DFT results

W2MoS3Se3 (Cm), sheet, 2 layers
functional: r2SCAN+D3(BJ)
remark: doubtful
VBM depth below vacuum: 5.1 eV

ordered SrClBr0.5I0.5 (11-20) surface (R3m), slab thickness = 4.8 Å
functional: PBE+D3
VBM depth below vacuum: 6.4 eV

Pb3C2Ge (11-20) surface (P3m1), slab thickness = 7.8 Å
functional: DFT-PBEsol
VBM depth below vacuum: 4.3 eV

sodium bismuth sulfide (11-20) surface (R-3m), slab thickness = 4.1 Å
functional: DFT-r2SCAN
VBM depth below vacuum: 5.1 eV

ordered Sr0.5Ca0.5Te (110) surface (P4/mmm), slab thickness = 9.7 Å
functional: PBEsol+D3(BJ)
VBM depth below vacuum: 4.4 eV

6H-CdI2 (P3m1), sheet, 4 layers
functional: PBE+D3(BJ)
VBM depth below vacuum: 6.2 eV

Tl2As2TiS6 (P-3), (10-10) surface, 17.2 Å film
functional: DFT-r2SCAN
VBM depth below vacuum: 5.7 eV

MgSnN2 (P-6m2), (11-20) surface, 3.7 Å film
functional: DFT-PBE
VBM depth below vacuum: 4.8 eV

CdSiCTe (11-20) surface (R3m), slab thickness = 5.8 Å
functional: DFT-r2SCAN
VBM depth below vacuum: 5.3 eV

ordered In0.5Ga0.5As0.5Sb0.5 (11-20) surface (P3m1), slab thickness = 4.3 Å
functional: DFT (LDA)
VBM depth below vacuum: 5.4 eV

ordered InSe0.5S0.5 (P3m1), two-dimensional (2D) nanosheet, N = 2 layers
functional: HSE06@PBE
VBM depth below vacuum: 6.2 eV

ordered Sn0.5Ge0.5Se0.5Te0.5 (11-20) surface (R3m), slab thickness = 8.4 Å
functional: HSE06@PBE
VBM depth below vacuum: 5.1 eV

α-germanium monotelluride (11-20) surface, slab thickness = 4.2 Å
functional: DFT (LDA)
VBM depth below vacuum: 4.6 eV

Ga5PAs4 (R3m), (11-20) surface, 6.0 Å film
functional: DFT-PBEsol
VBM depth below vacuum: 5.1 eV

calcium magnesium carbide CaMgC4 (Cm), (010) slab, slab thickness = 5.5 Å
functional: DFT-PBE
VBM depth below vacuum: 5.9 eV

tungsten disulphide (P6_3/mmc), two-dimensional (2D) nanosheet, N = 4 layers
functional: PBE+D3(BJ)
VBM depth below vacuum: 5.1 eV
expt.: WS2 (R3m): ionisation energy = 5.74 eV (film, 1 layer)

NbLaN2Cl2 (R3m), two-dimensional (2D) nanosheet, N = 2 layers
functional: DFT (LDA)
remark: doubtful
VBM depth below vacuum: 7.2 eV

tetragonal barium peroxide (001) surface, slab thickness = 16.9 Å
functional: DFT-r2SCAN
VBM depth below vacuum: 4.6 eV

ordered SnS0.5Te0.5 (11-20) surface (R-3m), slab thickness = 8.5 Å
functional: DFT-PBE
VBM depth below vacuum: 4.6 eV

rhombohedral SbI3 (R-3), sheet, 3 layers
functional: r2SCAN+rVV10
VBM depth below vacuum: 6.2 eV

thallium monoselenide (101) surface (I4/mcm), slab thickness = 10.3 Å
functional: LAK
VBM depth below vacuum: 5.2 eV

SiGe3H, two-dimensional (2D) nanosheet
functional: vdW-DF
VBM depth below vacuum: 4.5 eV

CaHBr (P4/nmm), sheet, 1 layer
functional: PBE+D3(BJ)
VBM depth below vacuum: 6.9 eV

YCoO3 (R-3c), (11-20) surface, 10.7 Å film
functional: DFT (LDA)
VBM depth below vacuum: 5.5 eV

2H-CuGaO2 (10-10) surface, slab thickness = 7.9 Å
functional: DFT-PBE
VBM depth below vacuum: 5.0 eV

cadmium manganese chloride CdMnCl4, two-dimensional (2D) nanosheet
functional: DFT-HSE06
VBM depth below vacuum: 7.8 eV

barium hydride chloride (100) surface (P4/nmm), slab thickness = 8.7 Å
functional: DFT-PBE
VBM depth below vacuum: 4.8 eV

lithium zirconium molybdenum oxide Li2ZrMoO6 (R-3), (11-20) slab, slab thickness = 5.1 Å
functional: vdW-DF2
VBM depth below vacuum: 7.1 eV

CdTeMoO6 (P-42_1m), two-dimensional (2D) nanosheet, layer count 1
functional: PBE+D3(BJ)
VBM depth below vacuum: 8.1 eV

ordered Mg0.5Zn0.5O (11-20) surface (P3m1), slab thickness = 9.9 Å
functional: HSE06+D3(BJ)
VBM depth below vacuum: 6.9 eV

CdSiAs2, (11-20) film, about 8 Å thick (on the ordered crystal's own axes)
functional: DFT-PBE
VBM depth below vacuum: 4.9 eV

GST-225 (010) surface (Cm), slab thickness = 12.0 Å
functional: DFT-PBEsol
VBM depth below vacuum: 4.5 eV